Computed values

Formula, Symmetry, Method, Volume [Å³ per atom], expt.
CuPt-ordered InAlP2, R3m, PBE, 23.5, -
NaLiTaNbO6, R3, PBE, 11.8, -
BaNiS₂, P4/nmm, PBEsol, 20.6, volume 21.82 Å³/atom (diffraction)
LuSc₂N₃, Immm, PBE, 12.2, -
HfSSe, C2/m, PBE+D3(BJ), 23.0, -
HfTiSi2, P21/m, PET-OMat-S (machine-learned potential), 16.1, -
TiTaC₂, R3̄m, MACE-MPA-0 (machine-learned potential), 10.7, -
B11 TiAg, P4/nmm, SevenNet-0 (machine-learned potential), 17.5, TiAg (P4/mmm): volume 17.17 Å³/atom (diffraction)
rhombohedral Sb2Se3, R-3m, MACE-MPA-0+D3(BJ) (machine-learned potential), 26.1, Sb2Se3 (Pnma): volume 27.09 Å³/atom (diffraction)
Sc₂Pb, P6₃/mmc, SevenNet-0 (machine-learned potential), 23.9, -
Ru₃Rh₄, C2/m, PBE, 13.9, -
LiMg3Ag4, Im-3m, PET-OMat-S (machine-learned potential), 18.0, -